DFT results

phonons alone in r2SCAN, at 300 K run on AsLiRh2 (space group Fm-3m) finished: mean free path of conduction electrons at 300 K with the r2SCAN meta-GGA = 16.2 nm
r2SCAN+rVV10 run on NaTe (space group P63/mmc) finished: theoretical bandgap = 0.0 eV
DFT-PBE run on In2TeSe (space group R-3m) finished: density = 6.36 g cm⁻³, energy above the convex hull of competing phases = 83 meV/atom, cohesive energy of the solid = 2.77 eV per atom, total DOS at the Fermi energy = 0.51 per eV per atom
DFT-HSE06 run on beta-BBO (B2BaO4) finished: V/N = 14 Å³/atom; vs experimental value: volume = 13.88 Å³/atom (223 K, diffraction)
Boltzmann equation in PET-MAD, on a structure that the potential relaxed and DFT didn't run on LaWN3 (space group R3c), temperature: 300, grain: 50 finished: average κ_L at 300 K (MLIP, BTE) = 9.25 W/m·K, lattice thermal conductivity (LTC) along the highest-LTC direction, MLFF-based BTE, 300 K = 9.71 W/m·K, κ_L along the lowest-κ direction at 300 K (MLIP, BTE) = 8.33 W/m·K, max-to-min anisotropy ratio of the phonon thermal conductivity at 300 K from BTE calculations with a machine-learned force field = 1.17, Tr(κ_L)/3 of the isotope-pure crystal at 300 K from the phonon Boltzmann equation with an ML interatomic potential = 9.27 W/m·K, phonon ⟨Γ/ω⟩ at 300 K (MLIP, BTE) = 1.8 %
DFT-r2SCAN run on ordered Ga0.5Al0.5N (space group Pna21) finished: V/N = 11 Å³/atom
r2SCAN with spin-orbit coupling run on Pb3InS3I (space group P3m1) finished: r2SCAN Rashba coefficient α_R at the valence band maximum = 0.79 eV Å, r2SCAN VBM valley splitting = 0.000 meV
DFT-r2SCAN run on B2In2Mg3 (space group P-6m2) finished: density = 4.57 g cm⁻³, energy above the convex hull of competing phases = 48 meV/atom, cohesive energy of the solid = 3.30 eV per atom, total DOS at the Fermi energy = 0.25 per eV per atom